Ca5Ir3O12 [P-62m], Cl substituting for O (4-fold site), 1 in 24 by SevenNet-l3i5 (machine-learned potential) => substitution energy 1.60 eV
stannite Cu$_2$HgSnS$_4$, As atom occupying a Hg lattice site ($\mathrm{As_{Hg}}$), 1/4 substitution by HSE06 => calculated widest gap near the Fermi level 0.334 eV, calculated gap between filled and empty levels 0.000 eV [expt.: undoped Cu2HgSnS4 (I-42m): band gap = 0.83 eV (powder, UV/Vis/NIR diffuse reflectance)]
Au1 La2 Si2 Zn1 [P$\bar{6}$m2, hexagonal], (11$\bar{2}$0) surface plane, 10.6 Å thick layer by PBEsol => density of states within about 0.2 eV of the Fermi level 0.734 states/eV per atom
Ge2 N1 Sc2 Ti2 [I4/mmm, tetragonal], (100) surface plane, 8.0 Å thick layer by r²SCAN => density of states within about 0.2 eV of the Fermi level 0.891 states/eV per atom
Cu4 Mn1 Se4 [I$\bar{4}$2m, tetragonal], (001) surface plane, 11.1 Å thick layer by optPBE-vdW => net magnetic moment 0.33 μB per atom
Mg4 Rb1 Sb3 [P4/mmm, tetragonal] by PBEsol => calculated widest gap near the Fermi level 0.714 eV, calculated gap between filled and empty levels 0.714 eV
SrAg2GaGe [I4mm], neutral Ag vacancy, 25-atom cell by r²SCAN => mean outward shift of the defect site's first shell of neighbours -0.046 Å, largest shift of a host atom 0.159 Å
Sc5 Si3 [P6$_3$/mcm, hexagonal], Mo atom occupying a Sc lattice site ($\mathrm{Mo_{Sc}}$) (15-fold site), 1/20 substitution by r2SCAN+SOC => density of states within about 0.4 eV of the Fermi level 0.604 states/eV per atom
C1 N2 V1 Zr2 [P3m1, trigonal] by r²SCAN => density of states within about 0.4 eV of the Fermi level 0.416 states/eV per atom
Ga2 N1 Ta3 [P4$_1$32, cubic] by r²SCAN => lattice constant a 6.980 Å
Bi2 Se2 Te1, I atom occupying a Se lattice site ($\mathrm{I_{Se}}$) (6-fold site) in a sheet, 1/14 substitution by HSE06 (remark: doubtful: the k-mesh, or the interpolation on it, may be too coarse) => work function 4.66 eV
Ir2 Ta1 Zr1 [P4/mmm, tetragonal], (110) surface plane, 4.2 Å thick layer by HSE06 => density of states within about 0.2 eV of the Fermi level 0.639 states/eV per atom
Cu4 Ti3 [I4/mmm, tetragonal], Mg atom occupying a Ti lattice site ($\mathrm{Mg_{Ti}}$) (10-fold site), 1/15 substitution by PBEsol => substitution energy 0.28 eV
Ag2 Co1 Se8 Sn3 [R$\bar{3}$m, rhombohedral] by r²SCAN => density of states within about 0.4 eV of the Fermi level 0.188 states/eV per atom, spin polarisation near the Fermi level 67.15 %, largest spin moment on one atom 1.096 μB
P, substitutional Te impurity ($\mathrm{Te_{P}}$) in a sheet, 1/48 substitution by r2SCAN+D4 => substitution energy 1.50 eV
Li5 Tl2 [R$\bar{3}$m, rhombohedral], Ag atom occupying a Tl lattice site ($\mathrm{Ag_{Tl}}$), 1/8 substitution by SevenNet-0 (machine-learned potential) => substitution energy 0.24 eV
C5 Zr6 [C2/m, monoclinic] by LDA => density of states within about 0.4 eV of the Fermi level 0.297 states/eV per atom
Ag2 S1 [Cmcm, orthorhombic], Pt atom occupying an Ag lattice site ($\mathrm{Pt_{Ag}}$) (6-fold site), 1/16 substitution by MACE-MPA-0 (machine-learned potential) => substitution energy 0.27 eV
Ta4 Ti4 W3 [C2/m, monoclinic], (110) surface plane, 4.5 Å thick layer by PBEsol => calculated band gap 0.00 eV
CsRbNa2S2 [P4mm], Pb substituting for Na, 1 in 8 by HSE12 => calculated widest gap near the Fermi level 1.478 eV, calculated gap between filled and empty levels 0.907 eV, net spin moment of the cell 1 μB, largest spin moment on one atom 0.259 μB
Ba1 Bi1 Pd1 Sb1 [Cmcm, orthorhombic] by HSE06 => calculated band gap 0.00 eV
C5 Ta2 Zr4 [C2/m, monoclinic], (110) surface plane, 9.3 Å thick layer by HSE06 => calculated band gap 0.00 eV
As1 K1 Li2 [R$\bar{3}$m, rhombohedral], neutral Li interstitial ($\mathrm{Li_{i}}$), 52 atoms/cell by PBEsol => calculated widest gap near the Fermi level 0.395 eV, calculated gap between filled and empty levels 0.000 eV
L21 HfNi$_2$Ga, (110) surface plane, 6.4 Å thick layer by r²SCAN => mean distance to the nearest neighbour 2.521 Å, distance between the film's outermost nuclei 4.364 Å, shortest distance between two atoms 2.483 Å
ordered InAs$_{0.2}$Sb$_{0.8}$ [Cm, monoclinic], neutral In vacancy ($\mathrm{V_{In}}$) (site 2 of 5), supercell size: 30 atoms, reference: pure elements by r2SCAN+D3(BJ)-ATM+SOC (remark: doubtful: it includes the strain energy of another functional's geometry) => formation energy 2.83 eV
As2 Ga2 In3 Sb3 [R3m, rhombohedral] by PET-OMat-S (machine-learned potential) => formation energy -0.16 eV per atom
Co2 Ga1 Y2 [C2/c, monoclinic] by r²SCAN => bulk modulus 90 GPa
Nb1 O5 Se1 [P1, triclinic], neutral O vacancy ($\mathrm{V_{O}}$) (site 10 of 10), 28 atoms/cell by PBEsol => mean outward shift of the defect site's first shell of neighbours -0.030 Å, largest shift of a host atom 2.337 Å
eta2-AlCu, Ni atom occupying a Cu lattice site ($\mathrm{Ni_{Cu}}$) (site 2 of 3), 1/15 substitution by HSE06 => substitution energy -0.99 eV
Cu2SnS3 [Cc], Bi substituting for S (site 3 of 3), 1 in 18 by PBEsol (remark: doubtful: it includes the strain energy of another functional's geometry) => substitution energy 1.94 eV
Ca1 Cu2 Mg2 [C2/m, monoclinic], (001) surface plane, 10.0 Å thick layer by rev-vdW-DF2 => work function 3.22 eV
Ba1 Br1 Ca1 Sb1 [R$\bar{3}$m, rhombohedral], neutral Br vacancy ($\mathrm{V_{Br}}$), supercell size: 32 atoms, reference: pure elements by r²SCAN => formation energy 4.37 eV